| Crystal | Space group | System | expt. | Functional | Remark | Result |
|---|---|---|---|---|---|---|
| CrZnScO4 | Imma, orthorhombic | Cr_Sc⁰ defect, 28-atom supercell | - | DFT-HSE06 | - | theoretical largest spacing between adjacent energy levels near the Fermi level 4.188 eV; theoretical HOMO-LUMO energy gap ΔEHL 4.188 eV; total magnetization of the cell 3 Bohr magnetons; maximum local spin moment 2.628 Bohr magnetons |
| cubic BaSnO3 | Pm-3m | S substituting for O, 4.17% S | undoped BaSnO3 (perovskite, Pm-3m): band gap 3.1 eV | DFT-HSE06 | - | theoretical largest spacing between adjacent energy levels near the Fermi level 1.803 eV; theoretical HOMO-LUMO energy gap ΔEHL 1.803 eV |
| Zr3GeO8 | I-42m, tetragonal | Cu_Zr defect (4-fold site), 1 in every 12 substituted | - | r2SCAN+rVV10 | - | theoretical largest spacing between adjacent energy levels near the Fermi level 3.232 eV; theoretical HOMO-LUMO energy gap ΔEHL 0.855 eV |
| Pb6S4SeTe | Cm, monoclinic | Br_S defect (site 4 of 4), 1 in every 12 substituted | - | DFT-HSE06 | - | theoretical largest spacing between adjacent energy levels near the Fermi level 1.089 eV; theoretical HOMO-LUMO energy gap ΔEHL 0.000 eV |
| CaInO2Cl | C2/m | - | - | DFT-HSE06 | - | theoretical largest spacing between adjacent energy levels near the Fermi level 4.367 eV; theoretical HOMO-LUMO energy gap ΔEHL 4.367 eV |
| pyrite-type GeN2 | - | - | - | Hartree-Fock | - | theoretical largest spacing between adjacent energy levels near the Fermi level 11.85 eV; theoretical HOMO-LUMO energy gap ΔEHL 11.85 eV |
| PbO | P4/nmm, tetragonal | - | band gap 1.9 eV (tetragonal, indirect) | rVV10 | - | theoretical largest spacing between adjacent energy levels near the Fermi level 1.195 eV; theoretical HOMO-LUMO energy gap ΔEHL 1.195 eV |
| Rb2Ag2ZrSe2Te2 | C2 | K substituting for Rb, 1 in 8 | - | DD-r2SCANH | - | theoretical largest spacing between adjacent energy levels near the Fermi level 3.095 eV; theoretical HOMO-LUMO energy gap ΔEHL 3.095 eV |
| Nb2TiMgO8 | C2, monoclinic | Ta_Nb defect (8-fold site), 1 in every 4 substituted | - | DFT-HSE06 | - | theoretical largest spacing between adjacent energy levels near the Fermi level 4.268 eV; theoretical HOMO-LUMO energy gap ΔEHL 4.268 eV |
| Hf4CaSr3O12 | Pm, monoclinic | Sn_Hf defect (site 1 of 2), 1 in every 8 substituted | - | B3LYP | - | theoretical largest spacing between adjacent energy levels near the Fermi level 6.193 eV; theoretical HOMO-LUMO energy gap ΔEHL 6.193 eV |
| GaSc5N6 | Pmmm, orthorhombic | - | - | DFT-r2SCAN | - | theoretical largest spacing between adjacent energy levels near the Fermi level 0.701 eV; theoretical HOMO-LUMO energy gap ΔEHL 0.701 eV |
| lithium niobate-type ZnGeO3 | - | - | - | r2SCAN+SOC | - | theoretical largest spacing between adjacent energy levels near the Fermi level 2.446 eV; theoretical HOMO-LUMO energy gap ΔEHL 2.446 eV |
| Ba3Sb2P | P-62m, hexagonal | Va_P⁰ defect, 36-atom supercell | - | RS-DDH | doubtful | theoretical largest spacing between adjacent energy levels near the Fermi level 0.567 eV; theoretical HOMO-LUMO energy gap ΔEHL 0.567 eV; total magnetization of the cell 1 Bohr magnetons |
| Sn4S3Se5 | P3m1 | I substituting for Se (site 2 of 5), 1 in 15 | - | HSE06+D3(BJ) | doubtful | theoretical largest spacing between adjacent energy levels near the Fermi level 1.208 eV |
| Ba6Ni5O15 | R32 | Ca substituting for Ba (8-fold site), 1 in 6 | - | PBEsol+U | - | theoretical largest spacing between adjacent energy levels near the Fermi level 0.864 eV; theoretical HOMO-LUMO energy gap ΔEHL 0.864 eV |
| chalcopyrite GaAgS2 | I-42d, tetragonal | - | band gap 2.73 eV | DFT (LDA) | - | theoretical largest spacing between adjacent energy levels near the Fermi level 0.864 eV; theoretical HOMO-LUMO energy gap ΔEHL 0.864 eV |
| GaCr3Mn2S8 | R-3m, rhombohedral | Cu_Mn defect, 1 in every 4 substituted | - | HSE12s | doubtful: the moment doesn't fit the electron count, so bands are partly filled on this k-mesh | theoretical largest spacing between adjacent energy levels near the Fermi level 1.630 eV; theoretical HOMO-LUMO energy gap ΔEHL 0.000 eV; total magnetization of the cell 3 Bohr magnetons; maximum local spin moment 4.481 Bohr magnetons |
| GaIn2N3 | R3, rhombohedral | - | - | DFT-r2SCAN | - | theoretical largest spacing between adjacent energy levels near the Fermi level 0.478 eV; theoretical HOMO-LUMO energy gap ΔEHL 0.478 eV |
| TiCr2O4 | Fddd, orthorhombic | - | - | HISS | - | theoretical largest spacing between adjacent energy levels near the Fermi level 4.032 eV; theoretical HOMO-LUMO energy gap ΔEHL 4.032 eV; maximum local spin moment 3.214 Bohr magnetons |
| Ni2ScAsO6 | R3, rhombohedral | Ti_Sc defect, 1 in every 4 substituted | - | DFT-HSE06 | - | theoretical largest spacing between adjacent energy levels near the Fermi level 2.169 eV; theoretical HOMO-LUMO energy gap ΔEHL 2.083 eV; total magnetization of the cell 1 Bohr magnetons; maximum local spin moment 1.691 Bohr magnetons |
| Zn2SnCs2Te4 | P-1, triclinic | Sn_i⁰ defect, 27-atom supercell | - | HSE12s+SOC | - | theoretical largest spacing between adjacent energy levels near the Fermi level 0.645 eV; theoretical HOMO-LUMO energy gap ΔEHL 0.645 eV |
| Mg12CSe11 | R3, rhombohedral | dopants on mutually distant sites | - | DFT (LDA) | - | theoretical largest spacing between adjacent energy levels near the Fermi level 1.650 eV; theoretical HOMO-LUMO energy gap ΔEHL 0.000 eV |
| TiK2Br4I2 | C2/m, monoclinic | Nb_Ti defect, 1 in every 4 substituted | - | DFT-PBEsol | - | theoretical largest spacing between adjacent energy levels near the Fermi level 1.176 eV; theoretical HOMO-LUMO energy gap ΔEHL 0.000 eV |
| AlCdCuS3 | Cm, monoclinic | Cd_Al⁰ defect, 36-atom supercell | - | DFT-PBEsol | - | theoretical largest spacing between adjacent energy levels near the Fermi level 0.900 eV; theoretical HOMO-LUMO energy gap ΔEHL 0.000 eV |
| CeKSiS4 | P21, monoclinic | - | band gap 2.68 eV (powder, diffuse reflectance) | DFT-HSE06 | doubtful | theoretical largest spacing between adjacent energy levels near the Fermi level 3.186 eV |
| double perovskite ScBa2SbO6 | - | - | band gap 4.2 eV (powder, diffuse reflectance) | GW (G₀W₀@r2SCAN) | - | theoretical largest spacing between adjacent energy levels near the Fermi level 5.964 eV; theoretical HOMO-LUMO energy gap ΔEHL 5.964 eV |
| Sn3S4Se2 | P3m1, trigonal | Sb_Se defect (site 1 of 2), 1 in every 14 substituted | - | HSE06+D3(BJ) | - | theoretical largest spacing between adjacent energy levels near the Fermi level 0.617 eV; theoretical HOMO-LUMO energy gap ΔEHL 0.000 eV; total magnetization of the cell 1 Bohr magnetons; maximum local spin moment 0.279 Bohr magnetons |
| Zr5S2Se8 | P-1, triclinic | - | - | HSE06+D3(BJ) | - | theoretical largest spacing between adjacent energy levels near the Fermi level 1.072 eV; theoretical HOMO-LUMO energy gap ΔEHL 1.072 eV |
| Pb2AgClBr4 | C2/m, monoclinic | Sn_Pb defect, 1 in every 6 substituted | - | DD-RSH-CAM | - | theoretical largest spacing between adjacent energy levels near the Fermi level 3.732 eV; theoretical HOMO-LUMO energy gap ΔEHL 3.732 eV |
| AlGa2In3N6 | R3, rhombohedral | O_N defect (site 1 of 4), 8.33% O substitution | - | DFT (LDA) | - | theoretical largest spacing between adjacent energy levels near the Fermi level 0.208 eV; theoretical HOMO-LUMO energy gap ΔEHL 0.000 eV |
| Rb4AuICl2 | P2/m | O substituting for Cl (site 2 of 2), 1 in 8 | - | DFT-HSE06 | - | theoretical largest spacing between adjacent energy levels near the Fermi level 2.383 eV; theoretical HOMO-LUMO energy gap ΔEHL 2.383 eV; total magnetization of the cell 1 Bohr magnetons |
| MnCl2Br2 | P-1, triclinic | Bi_Mn defect, 1 in every 6 substituted | - | DD-r2SCANH | doubtful | theoretical largest spacing between adjacent energy levels near the Fermi level 1.009 eV; theoretical HOMO-LUMO energy gap ΔEHL 1.009 eV |